formula, symmetry, system, functional, remark, result, experimental value
Mo2S8VW, "Imm2, No. 44", -2.4% biaxial strain in the (010) plane, r²SCAN, -, density of states within about 0.4 eV of the Fermi energy 0.236 states/eV per atom, -
Al2LaO6Y, "Imm2, No. 44", -, WC, doubtful: it includes the strain energy of another functional's geometry, ΔE_f -3.39 eV/atom, -
AsPPbSn, "R3m, No. 160", -, GLLB-SC, -, calculated minimum direct energy gap 1.230 eV, -
ordered Sn0.5Ge0.5Te, "P4/mmm, No. 123", -, LDA, -, ΔE_f -0.16 eV/atom, -
wurtzite HgTe, P63mc, -1.2% biaxial strain in the (11-20) plane, LDA, -, calculated bandgap 0.00 eV, "unstrained HgTe (zincblende, F-43m): band gap = 0.0 eV (298 K, zero-gap, direct)"
Li2Mn3O8Ti, "Cmc21, No. 36", -, PBE+U, -, volume 10.3 Å3/atom, -
MoN3Zr2, "P-3m1, No. 164", -, SevenNet-0 (machine-learned potential), -, elastic tensor component C44 74.35 GPa; ν (Hill average) 0.430; polycrystalline longitudinal sound velocity 6.433 km s⁻¹; transverse elastic wave velocity in the polycrystal 2.259 km s⁻¹; θ_D from the mean sound velocity 338.4 K, -
Au2CdLiPt4, "Pmmm, No. 47", +2.4% biaxial strain in the (001) plane, PET-MAD-S 1.6 (machine-learned potential), -, E_strain 6.512 meV atom⁻¹; mean in-plane normal stress in the tension-positive convention 2.548 GPa, -
ordered Si0.5Sn0.5, "P63mc, No. 186", -, GFN1-xTB (tight binding), -, Voigt–Reuss–Hill shear modulus 22.20 GPa; polycrystalline Young's modulus (Hill) 59.65 GPa; energy relative to the P3m1 phase 103.3 meV atom⁻¹; ν (Hill average) 0.343; estimated Vickers hardness (empirical correlation) 3.353 GPa; polycrystalline longitudinal sound velocity 4.582 km s⁻¹, -
Cd2HgZnS4, P3m1, -1% uniaxial strain along [11-20], PBEsol, -, a-axis length 4.044 angstrom; lattice parameter c 13.35 angstrom; density ρ 5.476 g/cm^3; average distance from each atom to its closest neighbor 2.449 angstrom; shortest Cd–neighbor distance in the first coordination shell 2.502 angstrom; maximum first-shell bond length around cadmium 2.523 angstrom, -
Al3InN4, Cm, -1.5% uniaxial strain along [010], PBEsol, doubtful, hole effective mass (harmonic mean over directions) 0.735 m₀, -
Al2NP, P-4m2, -, PET-OMAD-S (machine-learned potential), -, elastic tensor component C44 77.46 GPa; ν (Hill average) 0.274; estimated Vickers hardness (empirical correlation) 9.869 GPa; polycrystalline longitudinal sound velocity 8.692 km s⁻¹; transverse elastic wave velocity in the polycrystal 4.849 km s⁻¹; θ_D from the mean sound velocity 655.0 K, -
ordered Ge0.4Si0.6, "C2/m, No. 12", +2.4% biaxial strain in the (001) plane, GFN1-xTB (tight binding), doubtful: the gap is so narrow that the bands may be inverted, electron effective mass m* 0.35 m₀, -
Ag19B6Eu5, "P6/mmm, No. 191", -, PBE+U, -, total magnetic moment per atom 1.22 μB/atom, -
H2MoO6Si, "R-3, No. 148", -, RPBE, doubtful: it includes the strain energy of another functional's geometry, ΔE_f -1.30 eV/atom, -
IrNiGeSi, Pmc21, -, PBE, -, density of states within about 0.2 eV of the Fermi energy 0.336 states/eV per atom, -
HfSeTe, -, two-dimensional structure, LDA, doubtful, electron affinity χ 5.46 eV, -
cubic Mn3Ga, Fm-3m, -, LDA, -, total magnetic moment per atom 0.02 μB/atom, "Mn3Ga (cubic D0_3, Fm-3m): saturation moment per atom = 0.133 μB (film, 300 K, on V-buffered MgO, possible atomic disorder)"
B1 indium nitride, -, -0.75% uniaxial strain along [001], MACE-MPA-0 (machine-learned potential), without LO-TO splitting, ω_max(Γ) 245 cm⁻¹, "InN (F-43m): highest zone-centre phonon = 457 cm⁻¹ (film, Raman scattering)"
MgPbSSe, "R3m, No. 160", -, PBE, -, a-axis length 4.036 angstrom; lattice parameter c 20.30 angstrom; density ρ 5.961 g/cm^3; average distance from each atom to its closest neighbor 2.796 angstrom, -
yttrium scandate, "Pm-3m, No. 221", -, CHGNet 0.3.0 (machine-learned potential), -, volume 13.1 Å3/atom, -
Ni, Fm-3m, -, LDA, -, total magnetic moment per atom 0.60 μB/atom, "saturation moment per atom = 0.606 μB (fcc, 0 K)"
CO6Si2, "C2, No. 5", -2% uniaxial strain along [010], SevenNet-l3i5 (machine-learned potential), -, E_strain 1.571 meV atom⁻¹; uniaxial stress (tension positive) -2.307 GPa, -
Pt6Au5Zn, P-6m2, -0.8% biaxial strain in the (10-10) plane, PBEsol, -, density of states within about 0.4 eV of the Fermi energy 0.535 states/eV per atom; E_strain 2.075 meV atom⁻¹; mean in-plane normal stress in the tension-positive convention -2.713 GPa, -